Calculated properties

crystal  space group  case  method  result  experiment
Ni5Au4Ga6 intermetallic  #139  -  r2SCAN meta-GGA  mass density 12.17 g/cm^3; energy above the lowest-energy combination of other phases 62 meV per atom; cohesive energy per atom 3.84 eV atom⁻¹; DOS at E_F 0.36 per eV per atom  -
PbZnAlF7  C2/c  ion: Mn2+  a hybrid's calculation of manganese's light (HSE06 ΔSCF on r²SCAN+U's structure, scaled to measurement)  photon energy of Mn(II) emission 2.35 eV  -
Ni3TeO6  R3  ion: Cu, by: interstitial, directions: 1  a search for hops corrected in HSE06 (with a learned potential, which alone relaxed some or all structures)  E_m (Cu_i, lowest-barrier path, HSE06) 1.50 eV  -
CsHf4Ge4Te4  Cmmm  -  r²SCAN+rVV10  average surface energy of the equilibrium crystal shape 0.59 J/m^2; percentage area of the main crystallographic form in the equilibrium habit 54 %; degree of flatness of the equilibrium particle shape 3; elongation of the equilibrium crystal shape 1.02; Wulff crystal sphericity 0.76; formation energy of a 5-nanometer particle -0.694 eV atom⁻¹  -
Cs2Ta3W3Te4S8  #25  -  r2SCAN meta-GGA  mass density 6.41 g/cm^3; energy above the lowest-energy combination of other phases 17 meV per atom; cohesive energy per atom 5.06 eV atom⁻¹; DOS at E_F 0.36 per eV per atom  -
LaBiO4  C2/c  -  r2SCAN meta-GGA  shear modulus μ 53 GPa; Young's modulus E 138 GPa  -
Cs2ZnO2 (cesium zinc oxide)  #139  -  HSE06 hybrid DFT  theoretical energy band gap 3.5 eV  -
CsSc3S4 (cesium scandium sulfide)  #166  (0001) slab  r²SCAN+rVV10  WF 2.1 eV  -
Pd4Pt2Au3Bi intermetallic  #139  (116) slab  r²SCAN+rVV10  WF 4.9 eV  -
Li6AlTa24Se49 (lithium aluminum tantalum selenide)  #8  -  r²SCAN+D4  V/N 26 A^3/atom  -
γ-cuprous chloride  -  -  r2SCAN meta-GGA  V/N 19 A^3/atom  volume 19.90 Å³/atom (diffraction)
Zr4CuP5 (zirconium copper phosphide)  #10  -  r2SCAN meta-GGA  mass density 5.25 g/cm^3; energy above the lowest-energy combination of other phases 67 meV per atom; cohesive energy per atom 5.58 eV atom⁻¹; DOS at E_F 0.29 per eV per atom  -